According to TASK, Hg3Mg3SSe5 (P3m1) has a calculated lowest direct band-gap energy E_dir of 0.970 eV.
According to GGA-PBEsol, tetragonal LiCd2GaSe4 (I-4) has a formation energy per atom of -0.72 eV/atom.
According to GGA-PBEsol, tetragonal BaMn2Sn2 (I4/mmm) has a unit cell dimension a of 4.605 angstrom, a lattice constant c of 11.50 angstrom, a mass density of 6.601 g cm⁻³ and a ⟨dNN⟩ of 2.862 angstrom.
At the MACE-MPA-0 (machine-learned potential) level, CsLaIn2Cl6 (R3) (remark: without LO-TO splitting) shows a highest phonon wavenumber at q = 0 (without LO–TO splitting) of 222 cm⁻¹.
At the PET-OMat-S (machine-learned potential) level, calcite-type InBO3 (uniaxial [1-100] strain of -2%) shows an atomic volume of 10.8 Å^3/atom. Experimentally, unstrained InBO3 (R-3c) has a volume of 10.36 Å³/atom (296 K, diffraction).
According to GGA-PBEsol, hexagonal Hf6CoTe2 (P-62m) has an atomic volume of 19.8 Å^3/atom.
At the rSCAN level, tetragonal LiAlTe2 (I-42d) shows an effective mass of electrons of 0.38 m_0.
At the PET-OMat-S (machine-learned potential) level, orthorhombic Ge5Si4C (Imm2) (at 2.5 GPa) shows an atomic volume of 19.1 Å^3/atom.